Simulation summary

Ti2CuGa intermetallic (space group P4/mmm, no. 123) was studied in PET-OMAD-S (machine-learned potential), where its frequency of the lowest Γ-point optical mode (negative values denote imaginary frequencies) equals 124.4 cm^-1. Within DFT-PBEsol, ordered Mg0.5Zn0.5O (space group P4/mmm, no. 123) (+2.4% (110) biaxial strain) is found to have an energy relative to the unstrained structure of 8.836 meV/atom and an average in-plane stress (tensile positive) of 5.997 GPa. antifluorite dipotassium selenide (space group Fm-3m, no. 225) was studied in PBEsol+SOC (remark: doubtful), where its directionally averaged hole effective mass (harmonic mean) equals 2.800 m_e. Within DFT-PBEsol, marcasite FeS2 (space group Pnnm) (remark: without LO-TO splitting) is found to have a highest-frequency Γ mode without LO–TO splitting of 484 cm^-1. Measurements on FeS2 (Pnnm) find a highest zone-centre phonon of 455 cm⁻¹ (Raman scattering). EuGe2-type calcium disilicide was studied in DFT-PBEsol, where its a-axis lattice constant equals 3.866 Å, its unit-cell edge length c equals 4.833 Å, its crystal density equals 2.555 g/cm^3 and its mean distance to the closest neighbouring atom equals 2.588 Å. As measured, it has a = 3.85, c = 5.2 Å (diffraction). As measured, CaSi2 (R-3m) has a density of 2.5 g/cm³ (298 K). B3 aluminium arsenide (-2.4% biaxial strain parallel to (110), zero out-of-plane strain) was studied in DFT-PBEsol (remark: doubtful: the result may have an error that comes from the set-up or the analysis), where its conduction-band effective mass equals 0.31 m_e. Measurements on unstrained AlAs (zincblende, F-43m) find an electron mass of 0.35 m_e (X minimum). Within DFT-PBEsol, Hf2ZrTaN4 (space group I-4m2) is found to have an elastic tensor component C33 of 666.2 GPa, an elastic tensor component C44 of 113.5 GPa, a ν_VRH of 0.268, an isotropic aggregate VP of 6.384 km/s, a polycrystalline shear wave velocity of 3.594 km/s and a θD from elastic constants of 531.5 K. wurtzite indium monophosphide was studied in DFT-PBE, where its directionally averaged hole effective mass (harmonic mean) equals 0.162 m_e. When InP (P63mc) is measured, the hole mass is 0.25 m_e (nanostructure, in the basal plane, magneto-photoluminescence up to 29 T). AlCoCu2 (space group P4mm) was studied in EAM (force field) (remark: doubtful: it relaxed to a cell whose proportions differ from the given one's by over 8%; without LO-TO splitting), where its highest-frequency Γ mode without LO–TO splitting equals 284 cm^-1. Al2PSb (space group P-4m2) (at 4 GPa) was studied in PBE0@PBE, where its calculated band gap equals 1.7 eV. calcium zinc arsenide (CaZn2As2) (space group P-3m1, no. 164) was studied in DFT-r2SCAN, where its mean atomic volume equals 21 A^3/atom. Experiment gives it a volume of 21.03 Å³/atom (diffraction). CsCl-type IrGa (space group Pm-3m, no. 221) was studied in DFT-PBE, where its bulk modulus equals 218 GPa. cadmium(II) telluride (space group Cmc2_1, no. 36) was studied in DFT-PBE, where its mean atomic volume equals 36 A^3/atom. As measured, CdTe (F-43m) has a volume of 34.01 Å³/atom (diffraction). Within DFT-PBEsol, wurtzite zinc monoxide is found to have a conduction-band effective mass of 0.14 m_e. Measurements on ZnO (P63mc) find an electron mass of 0.23 m_e (single crystal, bare mass, nearly isotropic, cyclotron resonance). Within DFT (LDA), rock-salt BaTe (space group Fm-3m) is found to have a bulk modulus of 36 GPa. In experiments on it, the bulk modulus is 30.5 GPa (rock-salt). AgCuAl2 intermetallic (space group R3m, no. 160) was studied in PET-OMAD-S (machine-learned potential), where its mean atomic volume equals 15 A^3/atom. Within r2SCAN+rVV10, 1T-stannic sulfide is found to have a conduction-band effective mass of 0.42 m_e. Within PET-MAD-S 1.6 (machine-learned potential), 1T-LiTiS2 (space group P-3m1) (+0.8% biaxial strain in the (11-20) plane) is found to have a mean atomic volume of 16 A^3/atom. Experiment gives unstrained LiTiS2 (P-3m1) a volume of 16.03 Å³/atom (diffraction). rock-salt lanthanum monotelluride was studied in DFT-r2SCAN, where its mean atomic volume equals 34 A^3/atom. When it is measured, the volume is 33.22 Å³/atom (diffraction). Within DFT-r2SCAN, rhodium(IV) oxide (space group P4_2/mnm, no. 136) is found to have a mean density of states in a window of roughly ±0.2 eV centred on EF of 0.604 states/eV per atom, a directionally averaged bare plasma frequency of 3.692 eV, an intraband plasma frequency ωp (E ∥ ab) of 3.859 eV, a c-axis Drude plasma frequency of 3.333 eV, a direction-averaged ρλ of 11.15 10⁻¹⁶ Ω m² and an in-plane ρ0 × λ (⊥ c) of 10.74 10⁻¹⁶ Ω m². Within DFT-PBEsol, indium aluminum arsenide (In2AlAs3) (space group Imm2, no. 44) (with the lattice vectors of In2AlP3) is found to have a calculated direct gap Eg,dir of 0.909 eV. Within GLLB-SC, lunar caustic (space group R-3c, no. 167) (with the lattice vectors of NaNO3) is found to have a calculated direct gap Eg,dir of 3.266 eV. Within PET-OMAD-S (machine-learned potential), tantalum monophosphide (space group I4_1md, no. 109) (under 8 GPa) (remark: without LO-TO splitting) is found to have a highest-frequency Γ mode without LO–TO splitting of 414 cm^-1. As measured, TaP (I41md) at ambient pressure has a highest zone-centre phonon of 411 cm⁻¹ (single crystal, Raman at room temperature). carborundum (space group Cmmm, no. 65) (+6.75% shear deformation between [010] and [100]) was studied in GFN1-xTB (tight binding), where its energy relative to the unstrained structure equals 2.981 meV/atom and its shearing stress equals 0.951 GPa.